Computed values

wilkmanite (trinickel tetraselenide) [#12], (001) face, d_slab = 5.3 Å by DFT-PBEsol => surface energy per unit area 0.84 J m⁻²
Hf2ZrS6, point defect V_S× (next to 2 Hf and 1 Zr) in a sheet, 27-atom supercell, elemental reference states by PET-OMat-S (machine-learned potential) => defect formation enthalpy ΔH_f 3.11 eV
HfTa3C4 [#221], point defect N_C (next to 2 Hf and 4 Ta), sublattice concentration 1/16 by DFT (r2SCAN) => density of states within about 0.4 eV of the Fermi energy 0.300 states/eV per atom
Mg2AgZn [#225] by DFT-PBEsol => density of states within about 0.4 eV of the Fermi energy 0.282 states/eV per atom
Mg3NiC4 [Immm], (010) surface, 8.6 Å film by DFT-PBEsol => conduction band minimum below the vacuum level 3.66 eV
Bi4Se3SCl4 [Pm] by PBE+D3(BJ) => enthalpy of formation -0.74 eV/atom
CdInAlO4 [R3m], (11-20) surface, 5.0 Å film by hybrid DFT (HSE06) => conduction band minimum below the vacuum level 4.32 eV
alpha-quartz silica [#152] by MACE-MPA-0 (machine-learned potential) => average volume per atom 13.4 A^3/atom [experiment: volume 12.56 Å³/atom (diffraction)]
Cd4As2S(11-20) surface [#156], d_slab = 11.1 Å by DFT-PBE => conduction band minimum below the vacuum level 4.26 eV
ordered In0.8Ga0.2As0.4Sb0.6(11-20) surface [#160], d_slab = 6.7 Å by DFT-PBE => E_vac − E_VBM 4.60 eV
PtPd [I41/amd], (110) surface, 7.0 Å film by PET-OMAD-S (machine-learned potential) => surface energy per unit area 2.04 J m⁻²
ordered Hf0.25Ti0.75Si [#47] by PET-OMat-S (machine-learned potential) => average volume per atom 15.5 A^3/atom
ScTaRu2(110) surface [#225], d_slab = 4.4 Å by r²SCAN+SOC (remark: doubtful: it includes the strain energy of another functional's geometry) => surface energy per unit area 2.28 J m⁻²
ordered Ge0.625Si0.375 [#156], point defect V_Ge× (site 5 of 5), cell size N_atoms = 32 by DFT (r2SCAN) => avg. 1NN radial relaxation around the defect (+ outward, − inward) -0.079 Å, maximum displacement of a host atom from its unrelaxed position 0.325 Å
Pt2Mo-type VNi2(010) surface [#71], d_slab = 7.0 Å by DFT-PBEsol => density of states within about 0.2 eV of the Fermi energy 1.277 states/eV per atom
In2Ga3AlAs6 [#6], point defect Cd_Ga (site 1 of 3), sublattice concentration 1/6 by DFT-PBEsol => calculated ε(lowest unoccupied) − ε(highest occupied) 0.000 eV
MoSeTe [#186], isolated sheet, number of layers: 3 by DFT (LDA) (remark: doubtful) => E_vac − E_VBM 5.71 eV
Sc2Co [I4/mcm], (101) surface, 6.3 Å film by DFT (r2SCAN) => E_vac − E_F 3.47 eV
MnP-type platinum monogermanide(100) surface [#62], d_slab = 11.4 Å by DFT-PBE => calculated E_g 0.00 eV [experiment: bulk PtGe (B31, Pnma): band gap 0 eV (a metal, no gap)]
Bi4S4Br3Cl [Pm] by PET-MAD-S 1.6+D3(BJ) (machine-learned potential) => average volume per atom 27.1 A^3/atom
ordered Sc0.5Al0.5N(010) surface [#12], d_slab = 7.6 Å by DFT-PBEsol => conduction band minimum below the vacuum level 3.19 eV
ScCdInO4 [#160] by DFT (LDA) => enthalpy of formation -2.34 eV/atom
alpha-silicon nitride [#159], point defect V_N× (site 2 of 4), cell size N_atoms = 28 by DFT-PBEsol => total magnetic moment per cell 1 Bohr magnetons, maximum site-projected spin moment 0.108 Bohr magnetons
ordered Ge0.25Si0.75O2 [#65], point defect V_Si× (site 1 of 2), cell size N_atoms = 24 by DFT-PBE (remark: doubtful: the moment doesn't fit the electron count, so bands are partly filled on this k-mesh) => total magnetic moment per cell 3.656 Bohr magnetons, maximum site-projected spin moment 0.415 Bohr magnetons
selenium (Se) [#152], point defect O_i×, cell size N_atoms = 27 by HSE06@PBE => calculated maximum gap around the Fermi energy 0.966 eV, calculated ε(lowest unoccupied) − ε(highest occupied) 0.966 eV [experiment: undoped Se (P3121): band gap 1.8 eV (298 K)]
BaPtSi [#198], point defect V_Pt×, cell size N_atoms = 24 by DFT-PBE => density of states within about 0.4 eV of the Fermi energy 0.351 states/eV per atom
BaAg2S2 [P-3m1], (11-20) surface, 4.3 Å film by PBE0@PBE => conduction band minimum below the vacuum level 1.96 eV
L10 AuCu [P4/mmm], (110) surface, 8.0 Å film by DFT-PBE => density of states within about 0.2 eV of the Fermi energy 0.292 states/eV per atom
chromatite (calcium chromate) by DFT-PBE (remark: doubtful) => harmonic average of the effective mass of holes over crystal directions 4.973 m_0
Cs2PbGeCl6 [Fm-3m] by DFT-PBEsol (remark: doubtful) => static dielectric constant ε_0 46.1
ordered Zr0.2Ti0.8N(001) surface [#71], d_slab = 15.2 Å by optB88-vdW (remark: doubtful: it includes the strain energy of another functional's geometry) => surface energy per unit area 3.04 J m⁻²
GeSiC2 [R3m], (11-20) surface, 4.7 Å film by AM05 => E_vac − E_F 4.89 eV